Simulation summary

| Formula | Symmetry | Case | experimental value | Method | Result |
|---|---|---|---|---|---|
| triclinic Sn5Cs2Si3B16N16F24 | P1, triclinic | - | - | hybrid DFT (HSE06) | calculated VBM–CBM gap 5.2 eV |
| hexagonal AlInY | P63/mmc, hexagonal | - | - | DFT (r2SCAN) | volume 23 Å³/atom |
| La2FeRhO6 | P21/c | (112) surface | - | DFT (r2SCAN) | ionization energy 5.0 eV |
| tetragonal AlZn2CuTe4 | I-4, tetragonal | - | - | DD-r²SCANH with spin-orbit coupling | DD-r2SCANH minimum direct gap minus fundamental gap 0.00 eV |
| ZnBeO2 | Pna21 | - | - | DFT (r2SCAN) | volume 9 Å³/atom |
| D03 Co3Fe | - | - | - | DFT (r2SCAN) | shear modulus 104 GPa; Young's modulus of elasticity 267 GPa |
| Cu2MgO3 | Pmmn | - | - | Boltzmann equation in the hybrid HSE06 | κC/(κP + κC) at room temperature (phonon BTE, HSE06) 2.08 %; phonon ⟨Γ/ω⟩ at room temperature (HSE06, BTE) 1.67 % |
| monoclinic Ti2Mn7O18 | C2/m, monoclinic | double counting: following, kelvin: 600 | - | PBEsol+DMFT at 600 K, paramagnetic | gap in the paramagnetic DMFT spectral function 1.8 eV; max. long-lived local moment mz (DMFT, PM phase) 2.94 μB; largest instantaneous local magnetic moment along one axis from DMFT 3.15 μB |
| Zr2TiN | Immm | - | - | r²SCAN with the coupling to phonons | electronic heat capacity coefficient calculated with r2SCAN, after any correction for spin-orbit interaction 7.53 mJ/(mol K²) |
| hexagonal Be3Mn | P63/mmc, hexagonal | (0001) surface | - | DFT (r2SCAN) | work function Φ 4.7 eV |
| monoclinic AlCu2AgGeS5 | Cc, monoclinic | - | - | DFT (r2SCAN) | magnetic moment per atom 0.0 μB/atom |
| tetragonal MgLiAsS4 | I-4, tetragonal | - | - | DFT (r2SCAN) | enthalpy of formation -0.8 eV atom⁻¹ |
| Tl4CaO3 | R-3m | carriers: both | - | hybrid DFT (HSE06) | Nv*K* for holes (HSE06) 9.5; assured p-type complexity factor at the HSE06 level 9.5; HSE06 minimum direct VB1–VB2 splitting near the VBM 0.49 eV; heavier-carrier mean m* from HSE06 0.62 m0 |
| tetragonal TiLaN2 | P4/nmm, tetragonal | - | - | DFT (LDA) | volume 14 Å³/atom |
| orthorhombic Au5Na3S4 | Ccce, orthorhombic | (100) surface | - | DFT (r2SCAN) | ionization energy 4.4 eV |
| foordite (Nb2SnO6) | - | - | band gap 2.4 eV | hybrid DFT (HSE06) | calculated VBM–CBM gap 2.5 eV |